Computed values

compound  symmetry  system  method  remark  result  experimental value
Mg2AgZn2Hg  C2/m  +2.25% biaxial strain in the (001) plane  DFT-PBEsol  doubtful  E(ε) − E(0) 8.616 meV atom⁻¹  -
WRu$_{4}$Al$_{3}$  I4/mmm  -  r²SCAN+rVV10  -  density of states N(E) averaged over approximately E$_{F}$ ± 0.2 eV 0.297 states/eV per atom  -
ZrTe  P-6m2  +1.6% biaxial strain in the (10-10) plane  PET-OMat-S (machine-learned potential)  -  mean atomic volume 24.7 Å³ per atom  unstrained ZrTe (P-6m2): volume = 23.68 Å³/atom (diffraction)
Cu$_{2}$ZnSiSe$_{2}$Te$_{2}$  Fmm2  -  DFT-HSE06  without LO-TO splitting  highest optical phonon frequency at Γ 390 cm^-1  -